Calculated properties

crystal  symmetry  observed  method  remark  result
MgRh3Te6  Pc  -  r2SCAN meta-GGA  -  density ρ 7.66 g/cm^3; energy relative to the most stable decomposition products 122 meV per atom; cohesive energy 3.62 eV atom⁻¹; Fermi-level density of states 0.51 per eV per atom
Ba1 Bi1 F6 Rb1  P3, #143  -  r2SCAN meta-GGA  -  net magnetization 0.00 μB per atom
Br1 P1 Sr2  R-3m, #166  -  r²SCAN+rVV10  -  calculated energy gap 1.76 eV
F–Si–NH–Si–NH<sub>2</sub> dimer at ε = −1%  -  -  VASP (PBE, half hole)  -  core-level shift (CLS) of N 1s -0.36 eV
LiBiO<sub>3</sub> (lithium bismuthate)  C2/m, #12  -  r²SCAN+rVV10  -  density ρ 6.66 g/cm^3; cohesive energy 3.86 eV atom⁻¹
magnesium-doped CuAlO<sub>2</sub> with a dopant concentration of 10^17.6 cm⁻³, annealed at 550 °C after growth at 1100 °C, an anion share of 0.6, a copper share of 0 and a hydrogen partial pressure of 10^−0.5 bar  -  -  VASP (PBEsol)  hydrogen from H2 or its compound with the anion, whichever gives it the lower chemical potential; in holes, at the solubility limit  doping limit in cm⁻³ (log10) 20.67
K2 S4 Zn3  P-4m2, #115  K2 S4 Zn3 (P2/c): band gap 3.7 eV (powder, diffuse reflectance)  HSE06 hybrid DFT  -  calculated energy gap 2.88 eV
CsPt4Ge4  I4/m  -  DFT (PBE)  -  density ρ 10.47 g/cm^3; energy relative to the most stable decomposition products -31 meV per atom; cohesive energy 4.64 eV atom⁻¹; Fermi-level density of states 0.17 per eV per atom
Ni2 P2 Tb1  I4/mmm, #139  volume 14.01 Å³/atom (diffraction)  r2SCAN meta-GGA  -  V/N 13.9 Å3/atom
O4 Sb1 Ta1  C2/c, #15  -  r2SCAN meta-GGA  -  net magnetization 0.00 μB per atom
GaP, doped with 10^18.3 cm⁻³ Zn, grown at 900 °C with anion share 0.33 and 10^−1 bar of hydrogen, annealed at 475 °C  -  -  VASP (PBEsol with hybrid band edges)  -  log₁₀ of the hole density in cm⁻³ 18.16; log10 dopant solubility [cm^-3] 19.48; chemical-potential supersaturation -0.422 eV
hexagonal boron nitride strained by (+2%, +2%) with C replacing B at (-1,0), (-1,1), (0,0), (0,1) and replacing N at (-1,-1), (-1,0), (0,-1), (0,0)  -  -  Ours   (PBE)  -  0–0 transition energy 1.682 eV; radiative lifetime (τ<sub>r</sub>) 6.82 ns; difference dipole moment 8.36 D; ground-state-to-triplet energy gap 1.43 eV